Simulation summary

1. Sc9ZrIn2 [P4/mmm], Hf substituting for Sc (site 1 of 4), 1 in 18: r2SCAN+SOC ΔE_sub -0.01 eV
2. Mg2CuGa8 [Cmmm], Al substituting for Ga (site 2 of 3), 1 in 24: DFT-r2SCAN ΔE_sub -0.01 eV
3. AlGeO3 [P-31m], (11-20) surface, 9.7 Å film: DFT-r2SCAN EA 4.93 eV
4. InGa₂AlO₆ [C2/c], (010) face, 9.0 Å film: vdW-DF2 (remark: doubtful: it includes the strain energy of another functional's geometry) surface formation energy 1.09 J/m2
5. K₃TiCl₆ [R-3]: r2SCAN+D3(BJ)-ATM net magnetic moment μ 0.10 μB per atom
6. ZrNi₂Ge₃ [I4/mmm], (001) face, 11.9 Å film: DFT-PBEsol surface formation energy 1.33 J/m2
7. Y2Ni2Te [P-6m2], (11-20) surface, 6.0 Å film: DFT (LDA) electronic density of states near the Fermi level (within about 0.2 eV) 0.667 states/eV per atom
8. TiHfCN [P4/mmm], (110) face, 4.4 Å film: optB88-vdW (remark: doubtful: it includes the strain energy of another functional's geometry) surface formation energy 1.91 J/m2
9. chalcopyrite CuGaTe₂ [I-42d], Cd replacing Cu, 1 in 10: DFT-HSE06 calculated largest gap near E_F 1.151 eV, calculated highest occupied to lowest unoccupied eigenvalue gap 0.000 eV; vs measured: undoped CuGaTe2 (I-42d): band gap = 1.2 eV
10. wolframite-type InVO₄, Ru replacing In, 1 in 8: DFT-PBEsol total spin moment m_s of the cell 1 μB, largest on-site spin moment 0.602 μB
11. ordered Sn₀.₃₇₅Ge₀.₃₇₅Si₀.₂₅ [Pm], As replacing Sn (next to 2 Ge, 1 Si and 1 Sn), 1 in 12: DFT (LDA) (remark: doubtful: it includes the strain energy of another functional's geometry) ΔE_sub 0.18 eV
12. skutterudite SrRu₄Sb₁₂, In replacing Sb, 1 in 24: r2SCAN+SOC electronic density of states near the Fermi level (within about 0.4 eV) 0.501 states/eV per atom